r²SCAN predicts that BaSrPt2Zn3 [Cm] has a theoretical density of 8.521 g/cm^3, an average nearest-neighbor distance ⟨d$_{NN}$⟩ of 2.749 Å, a cell parameter a of 11.26 Å, a b-axis lattice constant of 4.152 Å, a c-axis length of 7.667 Å and a conventional-cell β of 118.1 degrees.
PBEsol+D3 predicts that orthorhombic CF$_4$ [#36] (under 3 GPa) has a volume per atom of 10.3 A^3/atom. Experimentally, CF4 (C2/c) at ambient pressure has a volume of 13.32 Å³/atom (diffraction).
PBEsol+D3 predicts that Cd2SSe [R-3m] (+1.5% shear strain between [1-100] and [11-20]) has a strain energy of 0.475 meV atom⁻¹ and a shearing stress of 0.519 GPa.
HSE06 predicts that Mg3P2 [C2/m] (-0.8% biaxial strain in the (001) plane) has a theoretical minimum direct energy gap of 2.610 eV, a strain energy of 1.080 meV atom⁻¹ and a half-trace of the in-plane stress tensor (compression negative) of -1.108 GPa. As measured, unstrained Mg3P2 (Ia-3) has a band gap of 1.6 eV (approximate value).